First-principles data

In experiments on Rb3Sb2Br9 (P-3m1), the optical gap is 2.48 eV (at an unstated temperature). According to BEEF-vdW, Rb3Sb2Br9 (P-3m1) has a calculated energy gap of 2.1 eV.

Experimentally, CsAu (Pm-3m) has an optical gap of 2.5 eV (strong excitonic absorption threshold, weaker absorption at lower energies, optical absorption). According to DD-RSH-CAM with spin-orbit coupling, B2 cesium auride (based on the r2SCAN crystal structure) has a calculated energy gap of 1.3 eV.

At the PBE+D3 level, calcite-type ferrous carbonate (remark: D3 may have made this false) shows a calculated energy gap of 0.3 eV.

At the r²SCANh level, Th2Se5 (Pbcn) shows a calculated energy gap of 1.6 eV.

Experiment gives Pb3O4 (P42/mbc) a band gap of 2.25 eV (red lead). According to B3LYP, lead tetroxide (P42/mbc) has a calculated energy gap of 2.4 eV.

As measured, RbI (Fm-3m) has a band gap of 6.1 eV (rocksalt). At the HSE06, corrected for spin-orbit coupling level, rock-salt rubidium iodide shows a calculated energy gap of 4.5 eV.

At the G0W0 from r²SCAN level, orthorhombic barium bromide (Pnma) (r2SCAN+rVV10 optimized structure) shows a calculated energy gap of 6.8 eV.

Experiment gives Cs3Cu2I5 (Pnma) a band gap of 3.8 eV (single crystal). At the HSE level, Cs3Cu2I5 (Pnma) (r2SCAN+rVV10 optimized structure) shows a calculated energy gap of 3.8 eV.

At the r²SCANh level, TmPO4 (I41/amd) (remark: 4f levels left out) shows a calculated energy gap of 8.0 eV.

At the r²SCANh level, Ru2VSi (Fm-3m) shows a calculated energy gap of 0.0 eV.

When HgGa2S4 (I-4) is measured, the band gap is 2.84 eV (single crystal, photoelectric measurements). According to G0W0 from HSE06, defect chalcopyrite HgGa2S4 (I-4) (on the r2SCAN structure) has a calculated energy gap of 3.2 eV.

At the HSEsol level, α-tungsten hexachloride shows a calculated energy gap of 2.7 eV.

At the HSE06+D3 level, scheelite strontium tungstate (I41/a) shows a calculated energy gap of 6.2 eV.

In experiments on Ba5Ta4O15 (P-3m1), the band gap is 4.5 eV (powder, diffuse reflectance). At the PBEsol with ACBN0's U's level, hexagonal perovskite Ba5Ta4O15 (based on the r2SCAN crystal structure) shows a calculated energy gap of 4.1 eV.

At the evGW0 level, lead sesquioxide (P21/c) (based on the r2SCAN crystal structure) shows a calculated energy gap of 2.3 eV.

In the lab, Dy2S3 (Pnma) shows a band gap of 1.77 eV (orthorhombic). According to HISS, Dy2S3 (Pnma) (on the r2SCAN structure) (remark: 4f levels left out) has a calculated energy gap of 1.9 eV.

In the lab, PbVO3Cl (Pnma) shows a band gap of 2.25 eV (powder, diffuse reflectance). At the HSE06+D3 level, PbVO3Cl (Pnma) shows a calculated energy gap of 3.3 eV.

In experiments on ZnGeP2 (I-42d), the band gap is 2.0 eV (single crystal, absorption edge and electroreflectance). At the G0W0 from r²SCAN level, chalcopyrite ZGP (based on the r2SCAN crystal structure) shows a calculated energy gap of 2.0 eV.

In the lab, GaAs (F-43m) shows a band gap of 1.42 eV (cubic, direct). At the HISS level, zinc-blende GaAs (F-43m) (on the r2SCAN structure) shows a calculated energy gap of 1.7 eV.

In the lab, Bi4GeTe7 (P-3m1) shows a band gap of 0.21 eV (electrical resistivity). At the G0W0 from r²SCAN level, Bi4GeTe7 (P-3m1) (on the r2SCAN+rVV10 structure) shows a calculated energy gap of 1.0 eV.

Experiment gives ZnGa2Se4 (I-4) a band gap of 2.2 eV (defect chalcopyrite, 298 K, approximate). According to HSE06+D3, defect chalcopyrite zinc gallium selenide has a calculated energy gap of 2.6 eV.

Experimentally, Tl2TeI6 (P21/c) has an optical gap of 1.47 eV (optical). At the r²SCAN0 level, Tl2TeI6 (P21/c) (r2SCAN+rVV10 optimized structure) shows a calculated energy gap of 2.8 eV.

As measured, BiOI (P4/nmm) has a band gap of 1.73 eV. At the GLLB-SC level, tetragonal bismuthyl iodide (P4/nmm) (r2SCAN+rVV10 optimized structure) shows a calculated energy gap of 3.0 eV.

At the revPBE level, zirconium triiodide (Pmmn) (remark: it relaxed far from the starting structure) shows a calculated energy gap of 0.3 eV.